Compound & Symmetry & Case & measured & Theory & Remark & Result \\
\hline
ErGa2 & No. 191 & +1% biaxial strain in the (10-10) plane, other dimensions held & - & PBEsol & - & density of states within about 0.2 eV of the Fermi level 1.868 states/eV per atom; mean Fermi velocity 1.633 10⁵ m/s; spin polarisation near the Fermi level -74.34 %; largest spin moment on one atom 2.479 μB; energy relative to the unstrained cell 1.933 meV/atom; mean in-plane stress, positive in tension 1.543 GPa \\
scandium(III) selenide (Sc2Se3) & No. 62 & +2% biaxial strain in the (100) plane & - & r2SCAN & - & longest distance from Sc to its first shell of neighbours 2.865 Å; strain normal to the (100) plane -1.490 % \\
LiBiO3 & R-3 & on the lattice of LiNbO3 & - & PBE & - & lowest optical phonon at the zone centre (negative if imaginary) 92.22 cm⁻¹; mean electronic relative permittivity 5.097; long-wavelength refractive index (mean over directions) 2.258 \\
Ga2AlBSb4 & No. 160 & - & - & PET-OMat-S (machine-learned potential) & - & bulk modulus 53 GPa \\
CeZnCuO4 & I4mm & - & - & SevenNet-0 (machine-learned potential) & - & formation energy -1.87 eV/atom \\
K2PbSnI6 & P4/mmm & - & - & PBE & - & formation energy -0.98 eV/atom \\
tiemannite (mercuric selenide) & - & +3% biaxial strain in the (001) plane & unstrained HgSe (F-43m): volume = 27.98 Å³/atom (diffraction) & Stillinger-Weber (force field) & - & volume 28.8 Å³/atom \\
Zr2SiGe & No. 47 & - & - & MACE-MPA-0 (machine-learned potential) & - & bulk modulus 125 GPa \\
MgCdSSe & No. 156 & - & - & PBEsol+D3(BJ) & - & hole mass (harmonic mean over directions) 0.481 m_e \\
HfSSe & No. 156 & +1% biaxial strain in the (0001) plane & - & PBE+D3(BJ) & - & energy relative to the unstrained cell 2.059 meV/atom; mean in-plane stress, positive in tension 1.493 GPa \\
ScMo2Cr & P2/m & +1% biaxial strain in the (100) plane & - & PBEsol & - & density of states within about 0.2 eV of the Fermi level 1.073 states/eV per atom; mean Fermi velocity 3.500 10⁵ m/s; energy relative to the unstrained cell 2.228 meV/atom; mean in-plane stress, positive in tension 2.415 GPa \\
In2AlP3 & No. 119 & on the lattice of In2AlAs3 & - & PBE & - & mean electron effective mass 0.04 m_e \\
La2BiAlO6 & No. 187 & - & - & SCAN & - & volume 15.7 Å³/atom \\
MoSSe & No. 187 & - & MoSSe (Janus 2H-type monolayer, P3m1): highest zone-centre phonon = 444 cm⁻¹ (monolayer, 10 K, Raman) & SevenNet-l3i5+D3(BJ) (machine-learned potential) & without LO-TO splitting & highest zone-center phonon frequency 461 cm-1 \\
Li2FeCoP2 & P-4m2 & +0.5% biaxial strain in the (001) plane & - & PBE & - & strain normal to the (001) plane -0.292 % \\
alpha-cristobalite germanium oxide & No. 92 & +1.2% biaxial strain in the (001) plane & - & PBEsol & - & strain normal to the (001) plane -0.586 % \\